rhombohedral indium monoselenide, nanosheet, 3 layers by rev-vdW-DF2 -> electron affinity 4.96 eV [measured: InSe (layered, R3m): electron affinity = 4.45 eV (few layers)]
SiCO4 in No. 3, neutral missing Si atom (site 2 of 2), 36-atom cell, from the pure elements by DFT-r2SCAN (remark: doubtful: it includes the strain energy of another functional's geometry) -> formation energy 15.12 eV
silver tetrachloroaluminate (AgAlCl4) in No. 12, nanosheet, 1 layer by DFT (LDA) -> ionisation energy 6.61 eV
fluorite-type LuH2 in Fm-3m by vdW-DF-C09 -> electronic DOS in a window of about ±0.4 eV centered on the Fermi energy 0.194 states/eV per atom
Ga2Al3AsSb4 in Cm by DFT-PBEsol -> calculated maximum gap around the Fermi energy 0.241 eV, calculated electronic gap between occupied and empty levels 0.241 eV
tetragonal zirconia(1 0 0) surface, 9.0 Å film by DFT-HSE06 -> ionisation energy 6.04 eV
ordered Al0.25Ga0.75Te, nanosheet by PET-OMat-S+D3(BJ) (machine-learned potential) -> enthalpy of mixing from the two-dimensional end members AlTe and GaTe of the same structure type -10.11 meV/atom
Ti5CN4 in No. 12, neutral missing N atom (site 1 of 2), 30-atom cell by DFT (LDA) -> electronic DOS in a window of about ±0.4 eV centered on the Fermi energy 0.355 states/eV per atom
InGaTe5(1 0 0) surface in No. 82, 4.0 Å film by DFT-PBE -> ionisation energy 4.36 eV
Na4SiGeSO5 in Cm by DFT-PBE -> Na4SiGeO6–Na4SiGeS6 mixing energy (Cm endmembers as reference) 61.89 meV/atom
ordered Zn0.5Cd0.5Al2O4 in No. 216, neutral missing Al atom, 28-atom cell, from the pure elements by DFT-PBE -> formation energy 10.95 eV
tantalum hemicarbide (Ta2C) in No. 140 by DFT-PBEsol -> mean atomic volume 12.7 Å3/atom [measured: Ta2C (P-3m1): volume = 13.77 Å³/atom (293 K, diffraction)]
ordered Zn0.75Cd0.25Se in No. 215, In atom occupying a Cd lattice site, 1 in 4 by DFT-PBEsol (remark: doubtful: it includes the strain energy of another functional's geometry) -> substitution energy E_sub 1.02 eV
RuNi2Si6 in P-3m1 by BLYP -> electronic DOS in a window of about ±0.2 eV centered on the Fermi energy 0.251 states/eV per atom
SnGeS4 in I41/a by PBE+D3(BJ) -> electron effective mass m* 0.20 m₀
CuAu-ordered Ga0.5Al0.5N in No. 115, neutral missing N atom, 32-atom cell by DFT-PBE -> average nearest-neighbor outward relaxation at the defect site -0.037 Å, maximum atomic displacement in the host lattice 0.104 Å